Calculated properties

Compound	Space group	Case	Method	Remark	Result	measured
alpha-GeSe	Pnma	sheet, 1 layer	r2SCAN	-	electron affinity 3.32 eV	GeSe (Pnma): electron affinity = 4.27 eV (ionisation energy less the band gap)
lautite (CuAsS)	Pnma	(010) slab, 3.8 Å thick	PBEsol	-	electron affinity 5.00 eV	-
SiGe	Imm2	-	PBE0@PBE	-	theoretical widest gap near the Fermi level 1.567 eV; theoretical gap between filled and empty levels 1.567 eV	Si0.5Ge0.5 (alloy, amorphous): optical gap = 1.43 eV (film, hydrogenated a-Si,Ge:H, about 50 at.% Ge, magnetron sputtered, Tauc plot)
AlSc3	-	(111) film, around 10 angstroms thick, outermost scandium swapped out for magnesium	PBEsol	-	mean distance to the nearest neighbour 3.007 Å; height between the outermost atoms 7.740 Å; distance from a replaced site to the nearest atom of the rest of the film 3.097 Å	-
BiSbSe2Te	P2/m	sheet, number of layers: 2	rSCAN	-	ionization energy 5.48 eV	-
Al	-	(311) film, around 11 angstroms thick, outermost aluminum swapped out for indium	PBE	doubtful	density of states within about 0.2 eV of the Fermi level 0.345 states/eV per atom	-
delta-AuSn	P63/mmc	-	PBE+D3(BJ)	-	density of states within about 0.2 eV of the Fermi level 0.318 states/eV per atom; mean Fermi velocity 11.40 10⁵ m/s	-
CuLiCl2	P3m1	(11-20) slab, 5.8 Å thick	PET-OMAD-S (machine-learned potential)	-	surface energy 0.12 J/m²	-
GaBSb2	R3m	-	PBEsol+D3(BJ)	-	density of states within about 0.2 eV of the Fermi level 0.073 states/eV per atom	-
SnGe2Si	I2_12_12_1	-	PBEsol	doubtful: the gap is so narrow that the bands may be crossed or inverted	theoretical band gap 0.07 eV	-
MoWSi4	Cmmm	-	PBEsol	doubtful	density of states within about 0.2 eV of the Fermi level 0.085 states/eV per atom	-
tetragonal HfO2	-	substitutional Ti impurity at the Hf site, -3% (001) epitaxial strain, dopant fraction 1/8	PBE	-	lattice constant a 3.481 Å; lattice constant c 5.308 Å; mean distance from the doped site to its 4 nearest neighbours 1.883 Å; change in volume per atom -0.577 %	-
Al5Co	P2/m	(001) slab, 19.4 Å thick	PBEsol	-	work function 4.13 eV	-
BiSrSbO6	P312	-	HSE06@PBE	-	theoretical band gap 3.32 eV	-
MgAu2PbSn2	R3m	(11-20) surface, 4.6 Å film	PBEsol	-	work function 4.04 eV	-
In6Al2N7As	Cm	Pb substituting for In (site 5 of 6), 1 in 12	LDA	-	density of states within about 0.4 eV of the Fermi level 0.121 states/eV per atom	-
Al2PAs	R3m	neutral P self-interstitial, -1% equibiaxial strain in (0001) ∥ cubic {111}, supercell size: 28 atoms, pure elemental reservoirs	PBE	doubtful: it includes the strain energy of another functional's geometry	formation energy 3.30 eV	-
CdO	-	(001) film, about 12 Å thick, with Zn for the outermost Cd	PBE+D3	doubtful	work function 5.88 eV	-
3C-SiC	F-43m	substitutional B impurity at the C site, 1 out of 27	r2SCAN	doubtful: the moment doesn't fit the electron count, so bands are partly filled on this k-mesh	net spin moment of the cell 0.790 μB; largest spin moment on one atom 0.142 μB	-
TaSSe	P2_1/m	sheet, number of layers: 5	PBE+D3(BJ)	-	work function 4.89 eV	-
BeZn2S2Se	Imm2	-	r2SCAN	-	volume 18.7 Å³ per atom	-
GeSi5N8	I-4	neutral N monovacancy (next to 3 Si), cell size N_atoms = 28	PBEsol	-	mean outward shift of the defect site's first shell of neighbours -0.060 Å; largest shift of a host atom 0.188 Å	-
MoWTa2	Immm	(010) slab, 9.2 Å thick	PBEsol	-	mean distance to the nearest neighbour 2.714 Å; distance between the film's outermost nuclei 6.912 Å; shortest distance between two atoms 2.678 Å	-
monoclinic TaBiBa2O6	-	(010) slab, 12.2 Å thick	PBE	-	surface energy 0.59 J/m²	-
CeSi	Pnma	(010) slab, 5.8 Å thick	PBEsol	-	density of states within about 0.2 eV of the Fermi level 2.999 states/eV per atom; spin polarisation near the Fermi level 71.60 %; largest spin moment on one atom 0.889 μB	-
Zr3Cu4Si2	P-62m	As substituting for Si, 25% As	PBE	-	lattice constant a 6.402 Å; lattice constant c 3.999 Å; mean distance from the doped site to its 3 nearest neighbours 2.534 Å; change in volume per atom 0.593 %	-
CuPt-ordered GaInP2	-	(11-20) slab, 8.0 Å thick	LAK	-	theoretical band gap 1.82 eV	bulk GaInP2 (R3m): band gap = 1.8 eV (spontaneously ordered sample, approximate value)
WNbS4	Pm	sheet, number of layers: 4	PBE+D3(BJ)	-	mean distance to the nearest neighbour 2.419 Å; height between the outermost atoms 20.89 Å; mean spacing of the layers 5.907 Å	-
C40 TaSi2	-	-	r2SCAN	doubtful: it includes the strain energy of another functional's geometry	formation energy -0.45 eV per atom	formation enthalpy = -28 kcal/mol (C40)
W4GeSi7	Amm2	In substituting for Si (site 1 of 5), 1 in 21	r2SCAN	-	density of states within about 0.4 eV of the Fermi level 0.175 states/eV per atom	-
RuCoNi2Si8	Cmmm	Cu substituting for Ni, 1 in 4	PBE	-	density of states within about 0.4 eV of the Fermi level 0.248 states/eV per atom	-
K5Te3	P-1	substitutional P impurity at the Te site (10-fold site), 1 out of 12	PBE	-	lattice constant a 6.587 Å; lattice constant b 10.33 Å; lattice constant c 10.21 Å; mean distance from the doped site to its 10 nearest neighbours 3.781 Å; change in volume per atom -0.629 %	-